formula & symmetry & case & theory & result & experiment \\
\hline
TlAlF4 & P4/mmm & - & DFT (r2SCAN) & volume 14 Å³/atom & volume = 14.23 Å³/atom (diffraction) \\
Sc2CCl & P63/mmc & - & DFT (r2SCAN) & formation energy -1.4 eV/atom & - \\
C$_{2}$Ca & Immm & - & DFT (PBE) & volume 11 Å³/atom & C2Ca (P-1): volume = 16.32 Å³/atom (diffraction) \\
Cs$_{2}$H$_{3}$Li & P4/mmm & - & DFT (r2SCAN) & density 3.31 g/cm³; energy above competing phases 105 meV/atom; cohesive energy 1.89 eV/atom & - \\
AgAlAu$_{2}$ & Fm$\bar{3}$m & - & DFT (r2SCAN) & net magnetic moment 0.0 μB/atom & - \\
B$_{2}$O$_{6}$RbV & P2$_{1}$/c & - & r2SCAN, of the electrons alone, at long wavelengths & refractive index 1.579; birefringence 0.149 & - \\
RuPSe & P21/c & - & hybrid DFT (HSE06) & calculated band gap 0.8 eV & - \\
BaCsSb & P6$_{3}$/mmc & temperature: 300 & Boltzmann equation in PET-MAD, on a structure that the potential relaxed and DFT didn't & mean lattice thermal conductivity at 300 K by the Boltzmann equation in a learned potential 1.08 W/(m K); lattice thermal conductivity in its best direction at 300 K by the Boltzmann equation in a learned potential 1.09 W/(m K); lattice thermal conductivity in its worst direction at 300 K by the Boltzmann equation in a learned potential 1.07 W/(m K); ratio of the best direction's lattice thermal conductivity to the worst's at 300 K by the Boltzmann equation in a learned potential 1.02; mean lattice thermal conductivity with one isotope of each element at 300 K by the Boltzmann equation in a learned potential 1.08 W/(m K); mean width of the phonons, as a share of their frequency, at 300 K by the Boltzmann equation in a learned potential 3.7 % & - \\
LiPtSb & P6$_{3}$mc & - & DFT (r2SCAN) & width of the hyperbolic range of photon energy 0.00 eV; chroma C* 23; lightness L* 81; redness a* -5; yellowness b* 22; least plasma energy over polarisations 5.80 eV & - \\
Li$_{3}$S$_{4}$Ta & I$\bar{4}$2m & - & the Bethe-Salpeter equation (on r2SCAN's bands) & binding energy of the lowest singlet exciton by the Bethe-Salpeter equation 1.284 eV; height of the first bright exciton above the lowest singlet 258 meV; separation of the lowest singlet from the first that isn't dark 258 meV; total oscillator strength of the first bright exciton 1.17 per nm³; best-polarised oscillator strength of the first bright exciton 1.8 per nm³; height of the lowest singlet exciton above the lowest triplet 283.5 meV & - \\
Hg$_{2}$MgSe$_{3}$ & P3m1 & - & optB86b-vdW & volume 29 Å³/atom & - \\
BrFOW & Immm & - & r2SCAN+rVV10 & calculated band gap 0.0 eV & - \\